DFT results

Calculations on LiGaSi (P6<sub>3</sub>mc) with DFT-r2SCAN yield a V/N of 16 Å³/atom. Experiment gives LiGaSi (F-43m) a volume of 18.83 Å³/atom (diffraction). Calculations on Ag<sub>2</sub>PdBr<sub>6</sub> (R-3) with r2SCAN+rVV10 yield a V/N of 26 Å³/atom.